DFT results

Pt2NdSi2 (I4/mmm); PET-OMat-S (machine-learned potential); volume: 17.9 Å³/atom
Al2Cu (I4/mmm); PET-MAD-S 1.6 (machine-learned potential); volume: 14.1 Å³/atom; vs observed: Al2Cu (I4/mcm): volume 14.96 Å³/atom (diffraction)
Li2NiZrS4 (P2/m); PET-OMat-S (machine-learned potential); volume: 17.2 Å³/atom
W3VNb2 (Cmmm); GGA-PBE; volume: 16.2 Å³/atom